InPdZr<sub>6</sub> (Pm-3), neutral Zr-on-In antisite (Zr<sub>In</sub>), 32-atom cell by HSE06 hybrid DFT => density of states within about 0.4 eV of the Fermi energy 0.904 states/eV per atom
InCuMgTe<sub>3</sub> (Cm), (0 1 0)-oriented surface, 8.9 Å film by HSE06 hybrid DFT => IP 5.58 eV
W<sub>2</sub>K<sub>2</sub>O<sub>7</sub> (P2<sub>1</sub>/c), (0 1 0)-oriented surface, 6.9 Å film by HSE06 hybrid DFT => surface energy per unit area 0.18 J m-2
Ga<sub>2</sub>Ir<sub>2</sub>ScMg (P-3m1) by DFT (PBEsol) => density of states within about 0.2 eV of the Fermi energy 0.277 states/eV per atom, Voigt–Reuss–Hill shear modulus 63.40 GPa, E<sub>VRH</sub> 163.6 GPa, C<sub>11</sub> 284.1 GPa, C<sub>12</sub> 126.2 GPa, C<sub>13</sub> 79.74 GPa
PbBrI (Pnma) by HSE06 hybrid DFT => calculated E<sub>g</sub> (direct) 3.540 eV
Al<sub>7</sub>P<sub>4</sub>Sb<sub>3</sub> (R3) by r2SCAN meta-GGA => compression modulus 73 GPa
InZnScY (F-43m) by DFT-LDA => density of states within about 0.4 eV of the Fermi energy 0.746 states/eV per atom
ordered Sn<sub>0.75</sub>Ge<sub>0.25</sub>O<sub>2</sub> (Pmmm), N-for-O substitution (N<sub>O</sub>) (site 4 of 4), 1 in 16 by DFT (PBEsol) => M<sub>tot</sub> per cell 1 μB, maximum site-projected spin moment 0.560 μB
Sn5Ge8Si (Cm), In substituting for Sn (site 2 of 5), 1 in 15 by HSE06 hybrid DFT => calculated energy gap between occupied and unoccupied states 0.000 eV
VOF<sub>3</sub> (P2<sub>1</sub>/c), ultrathin sheet, 2 layers by r2SCAN+D3(BJ) => calculated E<sub>g</sub> (direct) 3.880 eV
NbSiC2 (Pmn21), (100) surface, 6.3 Å film by HSE06 hybrid DFT => conduction band minimum below the vacuum level 4.08 eV
V<sub>4</sub>SiSb<sub>2</sub> (I4/mcm), (1 0 1)-oriented surface, 8.4 Å film by MACE-MPA-0 (machine-learned potential) => surface energy per unit area 1.42 J m-2
A15 AuNb<sub>3</sub> by OFR2 => mean atomic volume 17.4 Å^3/atom [observed: volume = 17.66 Å³/atom (diffraction)]
MoZr<sub>2</sub>Si<sub>6</sub> (C222), (0 0 1)-oriented surface, 20.0 Å film by HSE06 hybrid DFT => work function φ 3.27 eV
AlGa<sub>2</sub>Ag<sub>3</sub>S<sub>6</sub> (I-4) by PET-OMat-S+D3(BJ) (machine-learned potential) => formation enthalpy -0.66 eV/atom
Co<sub>3</sub>FeSc<sub>2</sub> (P6<sub>3</sub>/mmc) by DFT (PBEsol) => wavenumber of the lowest-lying optical phonon at the Brillouin zone centre (negative if imaginary) 110.2 cm⁻¹
HfSi2 (C2/c), Co substituting for Si (next to 4 Hf and 4 Si), 1 in 20 by BEEF-vdW => density of states within about 0.4 eV of the Fermi energy 0.341 states/eV per atom
BeIn2SiN4 (I-42m) by r2SCAN meta-GGA => electron effective mass 0.22 m_0
BaGe<sub>2</sub>As<sub>2</sub> (P4<sub>2</sub>mc), Te-for-As substitution (Te<sub>As</sub>), 1 in 16 by r2SCAN+rVV10 => energy of substitution 0.36 eV
Sc<sub>2</sub>SiTe (R-3m), (10-10)-oriented surface, 5.7 Å film by HSE06 hybrid DFT (remark: doubtful: it includes the strain energy of another functional's geometry) => surface energy per unit area 1.22 J m-2
Ni2Sn3, (0001) film, about 12 Å thick by HSE12s (remark: doubtful) => density of states within about 0.2 eV of the Fermi energy 0.378 states/eV per atom
VCsCl<sub>6</sub> (F-43m), (1 1 0)-oriented surface, 17.7 Å film by DFT-LDA => calculated energy band gap 0.83 eV
Al<sub>3</sub>Pd<sub>5</sub> (Pbam), Au-for-Pd substitution (Au<sub>Pd</sub>) (next to 5 Al and 7 Pd), 1 in 20 by r2SCAN meta-GGA => energy of substitution 0.79 eV
SnAu<sub>2</sub> (I4/mmm), (1 0 1)-oriented surface, 10.2 Å film by PET-OMat-S (machine-learned potential) => surface energy per unit area 0.56 J m-2